DFT results

## Zr-Ag-Zn compound ZrAgZn₄ (F4̄3m)
vdW-DF-C09 results
volume per atom: 15.3 A^3/atom

## CaRu₂SiP (I4mm)
HSE06 hybrid DFT results
D(E) averaged from about 0.2 eV below to about 0.2 eV above E_F: 0.401 states/eV per atom

## iron vanadium fluoride FeVF₆ (Fm3̄m), cell parameters taken from FeNbF₆
HLE17 results
remark: doubtful: the cells may be in different spin or electronic states, so their differences needn't come from the stated change
D(E) averaged from about 0.2 eV below to about 0.2 eV above E_F: 1.650 states/eV per atom
spin polarization P close to the Fermi level: 24.25 %

## InBi (P42/mnm)
PET-OMAD-S (machine-learned potential) results
volume per atom: 40.2 A^3/atom
measured: InBi (P4/nmm): volume = 29.88 Å³/atom (diffraction)

## TaMo3C2N2 (P3m1)
PBEsol+DMFT results
largest long-lived d-shell local moment in the paramagnetic state: 0.092 Bohr magnetons
instantaneous d-shell moment (maximum over sites): 1.722 Bohr magnetons
mass enhancement m*/m: 1.086

## titanite-type CaGe2O5 (C2/c)
SevenNet-0 (machine-learned potential) results
remark: without LO-TO splitting
highest phonon wavenumber at q = 0 (without LO–TO splitting): 804 cm⁻¹

## scandium telluride Sc₂Te (I4/mmm)
BEEF-vdW results
elastic stiffness coefficient c33: 120.3 GPa
elastic stiffness coefficient c44: 27.02 GPa
polycrystalline Poisson's ratio ν (Hill average): 0.302
longitudinal sound velocity v_l (polycrystalline): 4.562 km/s
v_t (polycrystal): 2.428 km/s
elastic Debye temperature θ_D: 284.4 K

## ScVO₂Br₂ (Pmm2)
r²SCAN+D3(BJ)-ATM results
net magnetization: 0.33 μB/atom

## SrMg2InZn (I4mm)
MS-B86bl results
D(E) averaged from about 0.2 eV below to about 0.2 eV above E_F: 0.603 states/eV per atom

## YGe₂NbO₈ (I4̄m2)
DFT (PBEsol) results
computed lowest direct band-gap energy E_dir: 3.249 eV

## lithium platinum sulfide Li₂PtS₂ (Cmc2₁)
DFT (PBEsol) results
volume per atom: 16.0 A^3/atom

## strontium lutetium oxide Sr₃Lu₄O₉ (R32)
DFT (PBEsol) results
elastic Debye temperature θ_D: 365.0 K